{"compound": "Ti4GaC3", "space_group": "P63/mmc", "method": "DFT (r2SCAN)", "ΔHf [eV per atom]": -0.94}
{"compound": "HfNF", "space_group": "P21/c, #14", "method": "DFT (r2SCAN)", "binding energy per atom relative to free atoms (SOC included) [eV per atom]": 6.74}
{"compound": "NiCo2S4", "space_group": "Fd-3m", "lab value": "resistivity 800 μΩ cm (spinel, 298 K)", "method": "DFT (r2SCAN)", "room-temperature resistivity [μΩ·cm]": 45.0}
{"compound": "CoInF6", "space_group": "P-1", "method": "r2SCAN+U", "rms atomic displacement of cobalt per Cartesian direction at 0 K [Å]": 0.040, "rms atomic displacement of indium per Cartesian direction at 0 K [Å]": 0.037, "rms atomic displacement of fluorine per Cartesian direction at 0 K [Å]": 0.066}
{"compound": "NaScS2", "space_group": "R-3m", "system": "holes", "method": "HSE06+SOC", "thermopower at 600 K for a doping level of 1e+18 cm⁻³ [uV/K]": 637, "thermopower at 600 K for a doping level of 1e+19 cm⁻³ [uV/K]": 440, "thermopower at 600 K for a doping level of 1e+20 cm⁻³ [uV/K]": 252, "thermopower at 600 K for a doping level of 1e+21 cm⁻³ [uV/K]": 92}
{"compound": "InTe2O5F", "space_group": "C2221, #20", "lab value": "volume 14.30 Å³/atom (293 K, diffraction)", "method": "DFT (r2SCAN)", "cell volume per atom [Å³ per atom]": 14.8}
{"compound": "monazite-type calcium selenate", "system": "T/K = 300", "method": "DFT (r2SCAN)", "κL ∥ a (within one 100 nm grain) [W m⁻¹ K⁻¹]": 1.6, "lattice contribution to the thermal conductivity along b within one grain of size 100 nm [W m⁻¹ K⁻¹]": 1.5, "κL along c in a single 100 nm grain [W m⁻¹ K⁻¹]": 1.5}
{"compound": "LaCdTl", "space_group": "P63/mmc, #194", "method": "DFT (r2SCAN)", "remark": "has imaginary modes", "largest imaginary phonon frequency [1/cm]": -77, "max. phonon frequency [1/cm]": 149}
{"compound": "HgZnSe2", "space_group": "Pmn21, #31", "system": "T/K = 300", "method": "r2SCAN+rVV10", "median MFP of heat-carrying phonons [nm]": 7.5, "median velocity of the phonons responsible for heat conduction [km/s]": 1.5, "κ-weighted median phonon relaxation time [ps]": 4.3}
{"compound": "BaZnGa6", "space_group": "P4/mmm", "method": "DFT (r2SCAN)", "a-axis resistivity at 300 K [μΩ·cm]": 16, "ρc(300 K) [μΩ·cm]": 42}
{"compound": "ZrS2", "space_group": "R-3m", "system": "at 300 K", "method": "r2SCAN+rVV10", "cubic-to-harmonic force ratio in percent at classical thermal displacements": 18, "4ph percentage of the scattering rate of heat-carrying modes": 8, "percentage contribution of tunneling to thermal conductivity": 1}
{"compound": "C6H15NO8", "space_group": "P21, #4", "method": "r2SCAN+rVV10 and r2SCAN", "maximum longitudinal piezoelectric modulus e [C/m²]": 0.73, "largest longitudinal piezoelectric modulus d [pC/N]": 9.0, "hydrostatic piezoelectric strain coefficient (magnitude) [pC/N]": 9.5, "maximum longitudinal piezoelectric voltage coefficient g33* [mV m/N]": 180, "(k_t²)_max [%]": 11.7, "maximum effective transverse piezoelectric coefficient e31,f [C/m²]": 0.12}
{"compound": "Ba4Bi2O9", "space_group": "P-1", "method": "r2SCAN+SOC", "remark": "The undoped crystal's own electrons and holes change the coefficient by 10 μV/K or more up to 10¹⁸ per cm³ at 900 K, and the second set's often at heavier doping and lower temperature too. Those values hang on the gap, and on giving electrons and holes the same relaxation time. r2SCAN usually makes a gap too narrow. HSE06 gives these bands a gap of 2.25 eV; The holes are so heavy that they may hop rather than move in bands, which the calculation assumes", "σ/τ in the direction of maximum conductivity at zero doping and T = 900 K [×10¹⁸ per Ω m s]": 0.0030, "σ2/τ (undoped, 900 K) [×10¹⁸ per Ω m s]": 0.0014, "relaxation-time-normalized conductivity at 900 K (undoped, third-highest principal value) [×10¹⁸ per Ω m s]": 0.00073}
{"compound": "In2SiSeS2", "space_group": "P-1, #2", "method": "r2SCAN+rVV10", "max. phonon frequency [1/cm]": 558, "DOS-weighted average phonon frequency ωav [1/cm]": 178, "TD derived from the average phonon frequency [K]": 342, "width of the widest forbidden frequency range between phonon bands [1/cm]": 83, "phonon zero-point energy EZP [meV atom⁻¹]": 33.2, "isochoric specific heat capacity (298 K) [J/g·K]": 0.339}
{"compound": "huntite-type neodymium iron borate", "system": "T/K = 300", "method": "r2SCAN+U", "phonon frequency below which 50% of the heat is carried [1/cm]": 82, "phonon frequency below which 90% of the heat is carried [1/cm]": 225}
{"compound": "Ba2Cu2NiF12", "space_group": "P-1, #2", "system": "T/K = 300", "method": "r2SCAN+U", "frequency ω at which the normalized cumulative κL of 100 nm grains reaches 50% [1/cm]": 52, "frequency ω at which the normalized cumulative κL of 100 nm grains reaches 90% [1/cm]": 229}